Computed values

r2SCAN+D3(BJ) predicts that CdZn3Se4 (space group Pmm2) has a theoretical band gap E<sub>g</sub> of 1.5 eV. In experiments on CdZn3Se4 (alloy, F-43m), the band gap is 2.46 eV (film, 15 K, photoluminescence). LAK gives Rb<sub>2</sub>PoI<sub>6</sub> (space group #87) a harmonic average of the effective mass of holes over crystal directions of 0.865 m_0. SevenNet-0 (machine-learned potential) gives MgLaLuSiO6 (space group R3) a ΔE<sub>f</sub> of -3.1 eV/atom. LDA gives Sb<sub>2</sub>S<sub>2</sub>Te (space group #166) (remark: doubtful: it includes the strain energy of another functional's geometry) a ΔE<sub>f</sub> of -0.2 eV/atom. PBEsol gives tetragonal MoAgGa₂ (space group #123) (remark: without LO-TO splitting) a highest optical phonon frequency at Γ of 237 1/cm. TASK predicts that Rb<sub>2</sub>SnTeO<sub>6</sub> (space group #146) has an electron band mass of 0.62 m_0. HSE06+D3 gives AlSeCl (space group #156) a unit-cell parameter a of 3.782 angstrom, a lattice parameter c of 6.458 angstrom, a density ρ of 2.935 g/cc, a mean NN distance of 2.197 angstrom and an average distance between Se and its 3 nearest neighbours of 2.430 angstrom. Experiment gives AlSeCl (monoclinic, P21/m) a density of 2.43 g/cm³. r2SCAN predicts that MnIrCoGe (space group F-43m) (at 3 GPa) has a unit-cell parameter a of 5.897 angstrom, a density ρ of 12.27 g/cc, a mean NN distance of 2.554 angstrom, a min. Co–1NN distance of 2.554 angstrom, a longest Co bond length in the first coordination shell of 2.554 angstrom and a change in cell volume of -1.347 %.